With GGA-PBEsol, we obtain for C54-TiSi2 (ε_[010] = +1.5%, uniaxial) a volume per atom of 14 Å^3/atom. As measured, unstrained TiSi2 (Fddd) has a volume of 14.14 Å³/atom (diffraction).
Calculations on CaO with GGA-PBEsol yield a cell length a of 4.776 Å, a ρ of 3.419 g/cc, a mean NN distance of 2.388 Å, a shortest bond length from Ca to its first coordination sphere of 2.388 Å and a distance from Ca to its farthest first-shell neighbor of 2.388 Å. Experimentally, it has a = 4.79 Å (room temperature or extrapolated to static limit) and a density of 3.4 g/cm³ (cubic, 293 K).